* Ba$_3$SrPd$_2$O$_6$ [C2]: DFT (LDA) (remark: doubtful: it includes the strain energy of another functional's geometry) formation energy from the elements -2.44 eV atom⁻¹
* In$_5$Sb$_3$S$_3$ [Pmm2]: DFT-PBEsol average volume per atom 32.7 Å^3/atom
* CoMnO$_2$F$_2$ [Cmmm], same cell size and shape as CrMnO$_2$F$_2$: DFT-HSE06 net magnetization 1.00 Bohr magnetons per atom
* Pd$_3$Ni$_4$ [Imm2], spin-polarized, FM: DFT-r2SCAN net magnetization 0.60 Bohr magnetons per atom
* Hf$_3$TaAl$_2$C$_2$ [P$\bar{3}$m1], P$\bar{3}$m1 configuration, 0% heteroatomic pairs: DFT-PBEsol average volume per atom 15.8 Å^3/atom
* Ga$_5$N$_2$Sb$_3$ [R3m]: AM05 D(E) averaged from about 0.2 eV below to about 0.2 eV above E$_F$ 0.169 states/eV per atom
* Ni2PtAl3 [P3m1], +0.5% biaxial strain in the (10-10) plane: DFT-PBEsol D(E) averaged from about 0.2 eV below to about 0.2 eV above E$_F$ 0.502 states/eV per atom, strain energy 0.445 meV per atom, mean in-plane stress (negative in compression) 1.194 GPa
* K2TaNbO6 [Cm], +2% uniaxial strain along [001]: DFT-r2SCAN average volume per atom 12.9 Å^3/atom
* PbAs$_2$S$_4$ [R$\bar{3}$m]: GAM m$_e$* 0.26 m_0
* Sc$_3$Ag$_2$Hg [P4/mmm]: DFT-HSE06 D(E) averaged from about 0.2 eV below to about 0.2 eV above E$_F$ 0.505 states/eV per atom
* Ba$_2$BiVN$_4$ [P4mm]: SCAN D(E) averaged from about 0.2 eV below to about 0.2 eV above E$_F$ 0.154 states/eV per atom
* VNi$_2$Si$_3$ [Fmmm]: DFT-PBEsol D(E) averaged from about 0.4 eV below to about 0.4 eV above E$_F$ 0.496 states/eV per atom, spin polarization around the Fermi energy -3.48 %, largest atomic spin magnetic moment 0.536 Bohr magnetons, energy difference ΔE with respect to the P$\bar{4}$m2 ordered configuration 51.89 meV per atom
* SrMnZnP [P4/nmm]: HISS calculated energy band gap 0.00 eV
* NbNi2 [I4/mmm]: DFT-HSE06 C$_{13}$ 139.6 GPa, C$_{33}$ 409.1 GPa, C$_{44}$ 75.66 GPa, Poisson's ratio (Hill) 0.330
* cubic vanadium nitride, under 8 GPa pressure: GFN1-xTB (tight binding) average volume per atom 7.9 Å^3/atom [lab value: VN (Fm-3m) at ambient pressure: volume = 8.79 Å³/atom (diffraction)]
* CaCoOS [Cmc2$_1$]: MACE-MPA-0 (machine-learned potential) average volume per atom 16.9 Å^3/atom
* ZrSe$_2$O$_6$ [P$\bar{3}$m1], +3% (0001) biaxial strain, out-of-plane dimension fixed: MACE-MPA-0+D3(BJ) (machine-learned potential) strain energy 16.02 meV per atom, mean in-plane stress (negative in compression) 5.040 GPa
* Mn2Ag2AsS6 [C2/c]: DFT-r2SCAN (remark: doubtful) formation energy from the elements -0.46 eV atom⁻¹
* 1T-PtS2 [P-3m1]: optB88-vdW calculated minimum direct band gap 0.737 eV
* V$_6$NiPd [Pm$\bar{3}$]: OFR2 D(E) averaged from about 0.2 eV below to about 0.2 eV above E$_F$ 1.478 states/eV per atom
* Zr3TiSb4 [P3m1]: DFT-PBEsol formation energy from the elements -0.65 eV atom⁻¹
* HgSnBi [I4mm]: DFT-PBEsol (remark: doubtful: it relaxed to a cell whose proportions differ from the given one's by over 8%) lowest zone-center optical phonon frequency (negative if imaginary) 22.96 cm^-1
* PtCuO4 [I41md]: SCAN+rVV10 (remark: doubtful: it includes the strain energy of another functional's geometry) formation energy from the elements -0.63 eV atom⁻¹
* SrZnSi [P$\bar{6}$m2], same cell size and shape as LaZnSi: DFT-r2SCAN bulk elastic modulus 68 GPa